First-principles data

crystal, space group, system, functional, mean atomic volume [Å3/atom], measured
MoCoP, P6̄2m, -, DFT (r2SCAN), 12.0, -
LiLaTe₂, R3̄m, -, r2SCAN+rVV10, 31.4, -
Ba₂Zn, I4/mmm, -, DFT (r2SCAN), 43.7, -
NaCd₂InTe₄, I4̄, -, r2SCAN+rVV10, 36.0, -
Li₃Mn₂GeP, P4mm, -, DFT (PBE), 14.8, -
LuNiIn₂, Cmcm, -, DFT (r2SCAN), 19.8, -
KPt₆TlB₂, P6/mmm, -, DFT (r2SCAN), 15.6, -
Cs₂CrBr₄, Cmce, -, DFT (PBE), 38.4, -
Zr₁₅O₂, P3̄1m, -, DFT (r2SCAN), 20.9, -
Ba₂PdO₃, Immm, -, r2SCAN+rVV10, 17.2, volume 17.39 Å³/atom (diffraction)
zirconium triiodide, Cmcm, -, r2SCAN+D4, 38.9, ZrI3 (P63/mcm): volume 37.78 Å³/atom (diffraction)
Rb₂K₅Br₇, Immm, -, DFT (r2SCAN), 40.3, -
V₃CN, Pnnm, -, DFT (r2SCAN), 9.9, -
EuGa₂, Imma, -, DFT (PBE), 22.3, "volume 22.55 Å³/atom (293 K, diffraction)"
BiMgO₂Br, P2₁/m, -, DFT (r2SCAN), 19.7, -
FeTiS₂I₂, Imm2, -, r2SCAN+rVV10, 25.5, -
NaTlS2, I-42d, -, DFT (r2SCAN), 27.9, -
RbLu₂OF₅, P3m1, -, DFT (r2SCAN), 15.0, -
Hf2CO2, R-3m, -, r2SCAN+rVV10, 13.2, -
Cs2Co3S4, Ibam, -, DFT (r2SCAN), 24.6, volume 24.73 Å³/atom (diffraction)
Mg₂Mo₃O₁₁, P3, -, DFT (r2SCAN), 21.3, -
ScPtGe, P6̄m2, NSP calculation, DFT (r2SCAN), 17.3, -
FeRh₃, P6₃/mmc, -, DFT (r2SCAN), 13.5, -
ordered ZrI₀.₅Br₁.₅, Pm, -, r2SCAN+rVV10, 27.6, -
Li₃Ho₂Bi₃, R3̄m, -, DFT (PBE), 24.8, -
RbKCeTaO₅, P4/nmm, -, DFT (r2SCAN), 17.2, -
Th₄Ni₃Rh, P2₁/m, -, DFT (PBEsol), 21.0, -
lutetium tantalate, P4/nbm, -, DFT (r2SCAN), 10.8, LuTaO4 (P2/c): volume 11.92 Å³/atom (diffraction)
TiRuOsGe, F4̄3m, -, DFT (r2SCAN), 13.9, -
LiCa₂ReH₆, Fm3̄m, -, DFT (r2SCAN), 9.8, -
Cu₂(OH)F₃, Pc, -, r2SCANh, 10.1, -
KAg₂VS₄, Pma2, -, r2SCAN+rVV10, 26.7, -